{"compound": "rock-salt SrO", "space_group": "Fm-3m", "system": "at 5 GPa", "method": "B3LYP", "calculated smallest valence-to-conduction band gap at the same k-point [eV]": 5.368, "expt.": "SrO (NaCl structure, Fm-3m) at ambient pressure: smallest direct gap 5.79 eV (2 K, at X)"}
{"compound": "ordered Na0.5Li0.5NbO3", "space_group": "R3, #146", "system": "+1.6% biaxial strain in the (11-20) plane", "method": "HSE06@PBE", "calculated smallest valence-to-conduction band gap at the same k-point [eV]": 5.007}
{"compound": "CrWN2", "space_group": "R-3m", "method": "PBEsol", "remark": "not the ground state", "magnetic moment [Bohr magnetons per atom]": 0.67}
{"compound": "HfSSe", "system": "sheet, -1% biaxial strain in its plane", "method": "LDA", "electron affinity [eV]": 5.30}
{"compound": "ordered SnTe0.5S0.5", "space_group": "P4/mmm, #123", "method": "PBEsol", "minimum optical phonon frequency ω_min at the Γ point (imaginary modes negative) [cm⁻¹]": -96.83}
{"compound": "ordered Ba0.5Sr0.5FCl", "space_group": "Imma, #74", "system": "-0.5% uniaxial strain along [010]", "method": "PBE", "hole conductivity effective mass (directional harmonic mean) [m_e]": 1.871, "elastic strain energy [meV atom⁻¹]": 0.122, "applied uniaxial stress (σ > 0 for tension) [GPa]": -0.252}
{"compound": "CoO", "space_group": "I-4m2", "method": "PBE", "highest spin moment of any atom [Bohr magnetons]": 2.177, "expt.": "CoO (Fm-3m): ordered moment 3.8 μB (for Co, bulk)"}
{"compound": "MnFePt", "space_group": "I4mm, #107", "method": "PBE", "magnetic moment [Bohr magnetons per atom]": 0.00}
{"compound": "ordered Mg0.5Cd0.25Zn0.25O", "space_group": "P4/mmm, #123", "system": "+1% uniaxial strain along [110]", "method": "PET-OMat-S (machine-learned potential)", "V/N [Å³/atom]": 11.1}
{"compound": "MgLa2WO6", "space_group": "R-3", "method": "SevenNet-l3i5 (machine-learned potential)", "V/N [Å³/atom]": 13.1}
{"compound": "rutile-type tantalum dioxide", "system": "+1% biaxial strain in the (001) plane, other dimensions held", "method": "LDA", "electronic density of states near the Fermi level (within about 0.2 eV) [states/eV per atom]": 0.382}
{"compound": "Ti6NiZn", "space_group": "Pm-3, #200", "method": "PET-OMat-S (machine-learned potential)", "E_form [eV/atom]": -0.14}
{"compound": "MoSSe", "space_group": "P-6m2, #187", "method": "PBE+D3(BJ)", "V/N [Å³/atom]": 18.4}
{"compound": "YRh2", "space_group": "Fd-3m, #227", "system": "-1.5% biaxial strain in the (001) plane", "method": "CHGNet 0.3.0 (machine-learned potential)", "elastic strain energy [meV atom⁻¹]": 3.908, "average in-plane normal stress (+ tensile, − compressive) [GPa]": -2.429}
{"compound": "Mg2AlTaO6", "space_group": "P4/mmm", "method": "PBE", "remark": "doubtful", "hole conductivity effective mass (directional harmonic mean) [m_e]": 1.474}
{"compound": "ordered GaP0.2As0.8", "space_group": "R3m, #160", "method": "LDA", "V/N [Å³/atom]": 22.0}
{"compound": "SrMgCuSb2", "space_group": "P3m1, #156", "method": "RPBE", "E_form [eV/atom]": -0.47}
{"compound": "ordered Y3Sc0.5Ga0.5N4", "space_group": "C2/m, #12", "method": "PET-OMat-S+D3(BJ) (machine-learned potential)", "V/N [Å³/atom]": 13.4}
{"compound": "alpha-tin", "space_group": "Fd-3m, #227", "system": "-1.5% biaxial strain in the (001) plane", "method": "PBEsol", "V/N [Å³/atom]": 34.5, "expt.": "unstrained Sn (Fd-3m): volume 34.19 Å³/atom (diffraction)"}
{"compound": "molybdenum disulfide", "system": "sheet", "method": "LDA", "VBM depth below vacuum [eV]": 6.10}
{"compound": "magnesium sulfide", "space_group": "F-43m, #216", "system": "-0.75% uniaxial strain along [111]", "method": "HSE06@PBE", "calculated band gap Eg [eV]": 4.44}
{"compound": "Cs2AgTaS4", "space_group": "Fddd, #70", "system": "+3% uniaxial strain along [001]", "method": "PBEsol", "calculated band gap Eg [eV]": 2.50}
{"compound": "MoPt2-type VPt2", "system": "+1.2% biaxial strain in the (100) plane", "method": "MEAM (force field)", "V/N [Å³/atom]": 14.6, "expt.": "unstrained VPt2 (Immm): volume 14.39 Å³/atom (diffraction)"}
{"compound": "Hf3S4Se2", "space_group": "Cm, #8", "system": "-0.5% biaxial strain in the (010) plane", "method": "PBE+D3(BJ)", "hole conductivity effective mass (directional harmonic mean) [m_e]": 0.400, "elastic strain energy [meV atom⁻¹]": 0.404, "average in-plane normal stress (+ tensile, − compressive) [GPa]": -0.483}